Pt3Ca2Sb (space group R-3m) | DFT-r2SCAN | minimum Pt–Sb interatomic distance 2.71 Å | minimum Ca–Pt interatomic distance 3.19 Å
Ba4Sb2F (space group I4/mmm) | r²SCAN+rVV10 | minimum Ba–F interatomic distance 2.61 Å | minimum Ba–Sb interatomic distance 3.45 Å
YSeBr (space group Pmmn) | DFT-HSE06 | calculated bandgap energy 3.22 eV
La4GeTeS2 (space group P2/m) | r²SCAN+rVV10 | mean imaginary part of the interband dielectric function from 800 to 2500 nm 8.8
Zn4AgMn (space group P4/mmm) | DFT-r2SCAN | width of the photon-energy range with hyperbolic dispersion 0.00 eV | mean imaginary part of the interband dielectric function from 800 to 2500 nm 38
SrCaCuTe3 (space group Cmcm) | r²SCAN+rVV10 | density of states at the Fermi level 0.54 per eV per atom
CuCaP2O7 (space group P-1) | DFT-r2SCAN | V/N 11.6 Å³/atom; vs measured: CuCaP2O7 (P21/c): volume = 11.77 Å³/atom (diffraction)
W2CrB2 (space group P4/mbm) | DFT-r2SCAN | density of states at the Fermi level 0.47 per eV per atom